Simulation summary

- Hf3NiSi4 in Pm, in the unit cell of Ti3NiSi4: DFT (PBE) electronic DOS in a window of about ±0.2 eV centered on the Fermi energy 0.396 states/eV per atom
- ordered CuIn0.75Al0.25O2 in C2/m, biaxially strained by -0.75% in the (001) plane: vdW-DF-cx calculated energy band gap 0.56 eV
- Sr2GaTaO6 in Fm-3m, under biaxial strain of +3% in the (110) plane, other dimensions fixed: PET-OMat-S (machine-learned potential) energy difference ΔE with respect to the unstrained lattice 24.96 meV per atom, mean in-plane stress σ∥ (positive = tensile) 9.731 GPa
- Lu3ScS4 in Pm-3m: r2SCAN meta-GGA (remark: doubtful) electronic DOS in a window of about ±0.2 eV centered on the Fermi energy 0.407 states/eV per atom
- Ag2PdSn in Pm, +1.6% axial strain along [100] at fixed cross-section: DFT (PBE) calculated energy band gap 0.00 eV
- ordered Hg0.125Zn0.875Te in Pm, biaxially strained by +3% in the (010) plane: PET-OMat-S+D3(BJ) (machine-learned potential) energy difference ΔE with respect to the unstrained lattice 13.46 meV per atom, mean in-plane stress σ∥ (positive = tensile) 2.482 GPa
- ordered Cd0.5Hg0.5Te in Cm: MACE-MPA-0+D3(BJ) (machine-learned potential) GH 11.75 GPa, VRH-averaged elastic modulus E 32.02 GPa, Poisson's ratio (Hill) 0.362, longitudinal acoustic velocity (polycrystalline average) 2.850 km s⁻¹, polycrystalline shear wave velocity 1.325 km s⁻¹, ΘD (elastic) 135.5 K
- MnFePdNi9 in Amm2: WC magnetization M 0.98 Bohr magnetons per atom
- Ge2CO2 in I-4m2, under biaxial strain of -3% in the (001) plane, other dimensions fixed: PBE+D3 energy difference ΔE with respect to the unstrained lattice 23.66 meV per atom, mean in-plane stress σ∥ (positive = tensile) -10.76 GPa
- AgLiS in Cmcm: DFT (PBEsol) CBM effective mass 0.35 m0
- MnBi2S4, sheet: PBE+U largest on-site spin moment 4.623 μ_B
- ordered Cd1.5Mg0.5CoO3 in P31m: PET-OMat-S (machine-learned potential) (remark: not the ground state) min. optical phonon freq. at Γ (imag. as negative) 75.33 cm-1
- YNbO4 in Cmmm: DFT (PBEsol) harmonic average of the effective mass of holes over crystal directions 2.255 m0, GH 77.11 GPa, VRH-averaged elastic modulus E 202.8 GPa
- Pb2FeTaO6 in P4/mmm, under biaxial strain of +2% in the (100) plane, other dimensions fixed: DFT (PBE) electronic DOS in a window of about ±0.2 eV centered on the Fermi energy 0.251 states/eV per atom, spin polarisation near the Fermi level -55.52 %, largest on-site spin moment 3.608 μ_B, energy difference ΔE with respect to the unstrained lattice 9.694 meV per atom, mean in-plane stress σ∥ (positive = tensile) 6.064 GPa [measured: unstrained Pb2FeTaO6 (alloy, R3m): ordered moment = 3.08 μB (for Fe, 10 K, neutron powder diffraction)]
- Rb2CsScF6 in I4/m, -2.4% biaxial strain in the (110) plane: DFT (PBEsol) energy difference ΔE with respect to the unstrained lattice 6.066 meV per atom, mean in-plane stress σ∥ (positive = tensile) -1.824 GPa
- MoSSe in P-3m1, biaxially strained by -4.5% in the (0001) plane: DFT-LDA atomic volume 16.9 Å³/atom